Computed values

Q: What does PET-OMat-S (machine-learned potential) give for ThGeO4 (space group I41/a) (-0.75% biaxial strain in the (001) plane)?
A: The average volume per atom is 12.9 A^3/atom.
In experiments on unstrained ThGeO4 (I41/amd), the volume is 14.24 Å³/atom (diffraction).

Q: What does MACE-MPA-0 (machine-learned potential) give for a sheet of TiF3 (-2% biaxial strain in its plane)?
A: The E_strained − E_unstrained is 0.824 meV per atom and the avg. in-plane σ_2D (tension > 0) is -0.268 N/m.

Task: estimate the r2SCAN result for Li3ScF2Cl4 (space group No. 139).
Answer: ρ_calc 1.629 g/cm³, ⟨d_NN⟩ 2.164 Å, lattice parameter a 8.284 Å, c 7.293 Å and Li-site bond distance averaged over the first neighbor shell 2.287 Å

Task: estimate the PBE+D3(BJ) result for ZrPtS4 (space group No. 10).
Answer: shortest Zr nearest-neighbour distance 2.543 Å and d_max from Zr to its first coordination shell 2.553 Å